| formula | symmetry | system | functional | remark | maximum zone-center phonon frequency (no LO-TO splitting) [cm⁻¹] | experiment |
|---|---|---|---|---|---|---|
| Sc3Y2AlN6 | C2/m | - | PET-MAD-S 1.6 (machine-learned potential) | without LO-TO splitting | 652 | - |
| anti-Ruddlesden–Popper Ca4As2O | No. 139 | uniaxial strain ε = +1% along [001] | DFT (PBEsol) | without LO-TO splitting | 433 | - |
| ordered MgCl1.5Br0.5 | No. 156 | - | PBE+D3(BJ) | without LO-TO splitting | 381 | - |
| AuCu2Cl3 | No. 156 | - | PET-OMAD-S (machine-learned potential) | without LO-TO splitting | 311 | - |
| Ta3SeI7 | P63mc | at 8 GPa | PBE+D3(BJ) | without LO-TO splitting | 294 | - |
| HfN | No. 194 | - | DFT (PBE) | without LO-TO splitting | 646 | - |
| SnO | - | 2D slab, ε_biax = +0.5% in plane | DFT-LDA | without LO-TO splitting | 592 | - |
| Na4AuBiS4 | No. 12 | - | PET-MAD-S 1.6 (machine-learned potential) | without LO-TO splitting | 289 | - |
| In7P4As2Sb | No. 8 | - | GFN1-xTB (tight binding) | without LO-TO splitting | 342 | - |
| InSbSe3 | - | 2D slab, in the unit cell of BiSbSe3 | PET-OMat-S+D3(BJ) (machine-learned potential) | without LO-TO splitting | 195 | - |
| CdZnS2 | R3m | - | DFT (PBEsol) | without LO-TO splitting | 325 | - |
| La2MnAlO6 | No. 123 | - | PET-OMat-S (machine-learned potential) | without LO-TO splitting | 679 | - |
| SnPbSSe | No. 160 | - | DFT-LDA | without LO-TO splitting | 188 | - |
| CuGaSSe | Pmm2 | - | DFT (PBEsol) | without LO-TO splitting | 320 | - |
| ordered W0.5Mo0.5 | No. 65 | (100) plane strained biaxially by +2.4%, remaining dimensions unchanged | EAM (force field) | without LO-TO splitting | 239 | - |
| Pd6Ge2Si | No. 174 | - | MACE-MPA-0 (machine-learned potential) | without LO-TO splitting | 301 | - |
| GaS | - | 2D slab, ε_biax = -1.2% in plane | DFT (PBE) | without LO-TO splitting | 355 | - |
| wurtzite AlAs | - | (0001) plane strained biaxially by +3%, remaining dimensions unchanged | revPBE+D3(BJ) | without LO-TO splitting | 356 | unstrained AlAs (zinc blende, F-43m): highest zone-centre phonon 363 cm⁻¹ (Raman) |
| rock-salt ZrC | No. 225 | P = 15 GPa | DFT-LDA | without LO-TO splitting | 497 | ZrC (Fm-3m) at ambient pressure: zone-centre TO phonon 13 THz (zone-centre optical mode, TO and LO not distinguished) |
| Sr2TiCoO6 | No. 123 | - | CHGNet 0.3.0 (machine-learned potential) | without LO-TO splitting | 604 | - |
| K3Mo2O7Br | P63/mmc | - | DFT (PBEsol) | without LO-TO splitting | 958 | - |
| Sc2B3N5 | No. 160 | - | PET-OMAD-S (machine-learned potential) | without LO-TO splitting | 1142 | - |
| CaF2-type CoSi2 | - | -2% biaxial strain parallel to (001) | GFN1-xTB (tight binding) | without LO-TO splitting | 353 | - |
| Mg2GeZnO4 | P4mm | - | MACE-MPA-0 (machine-learned potential) | without LO-TO splitting | 529 | - |
| ordered Sn0.2Si0.8C | No. 156 | - | PET-OMat-S (machine-learned potential) | without LO-TO splitting | 905 | - |
| ordered In0.25Ga0.5Al0.25Sb | No. 160 | - | PET-MAD-S 1.6 (machine-learned potential) | without LO-TO splitting | 315 | - |
| Cu4SnP4 | No. 215 | - | PET-MAD-S 1.6 (machine-learned potential) | without LO-TO splitting | 397 | - |
| 6H-SiC | P63mc | started as P63mc (form 2) | DFT (PBEsol) | without LO-TO splitting | 933 | SiC (3C (zinc blende), F-43m): highest zone-centre phonon 797.5 cm⁻¹ (292 K, FTIR reflectance) |
| ordered Si0.5Ge0.5 | No. 164 | uniaxial strain ε = -4.5% along [0001] | DFT (PBEsol) | without LO-TO splitting | 506 | Si0.5Ge0.5 (diamond-type random alloy, Fd-3m): highest zone-centre phonon 490 cm⁻¹ (film, 300 K, Raman scattering) |
| 2H-GaP | - | - | PET-OMat-S+D3(BJ) (machine-learned potential) | without LO-TO splitting | 363 | GaP (F-43m): highest zone-centre phonon 366 cm⁻¹ (300 K, infrared reflectivity) |
| PbSiO4 | No. 82 | - | DFT (PBEsol) | without LO-TO splitting | 886 | - |
| ordered In0.5Ga0.5N | No. 156 | uniaxial strain ε = +0.75% along [1-100] | PET-MAD-S 1.6 (machine-learned potential) | without LO-TO splitting | 659 | - |